Q: What does DFT (r2SCAN) give for YPr15I16O80 in C2?
A: The energy of formation is -1.6 eV per atom.

Q: What does r2SCAN+rVV10 give for La4Te2Br3 in P-3m1?
A: The volume is 33 Å³ per atom.

Q: What does DFT (r2SCAN) give for a ZrHf4C4(001) slab in Cm?
A: The surface energy is 2.2 J/m².

Q: What does hybrid DFT (HSE06) give for MnMgO3 in R-3?
A: The net moment is 0.0 μB per atom.

Q: What does DFT (r2SCAN) give for SnIrTb in P-62m (remark: 4f moments left out)?
A: The net moment is 0.0 μB per atom.

Task: estimate the r2SCAN+rVV10 result for a CdSiN2(100) slab in Pna21.
Answer: surface energy 1.9 J/m²

Q: What does an estimate of Ce³⁺'s light (PBEsol ΔSCF and a learned potential's force constants) give for LaCs3I6 in P42/m?
A: The estimated Stokes shift of Ce³⁺ is 0.14 eV and the estimated width of each of Ce³⁺'s two emission bands at 300 K is 141 meV.

Task: estimate the r2SCAN+rVV10 result for Cd30OTe24Se6 in Cm (no spin).
Answer: energy of formation -0.5 eV per atom

Q: What does DFT (r2SCAN) give for natisite-type lithium titanium silicate?
A: The density is 3.11 g/cm³, the energy above competing phases is -18 meV/atom and the cohesive energy is 5.90 eV/atom.

Q: What does DFT (r2SCAN) give for Sn5AlMn6Zr in P-6m2?
A: The shear modulus is 58 GPa and the Young's modulus is 138 GPa.

Task: estimate the DFT (r2SCAN) result for a Mo2Zn3O9(010) slab in P21/m.
Answer: surface energy 0.5 J/m²

Q: What does DFT (r2SCAN) give for La3Cu4Si4 in Immm?
A: The energy of formation is -0.6 eV per atom.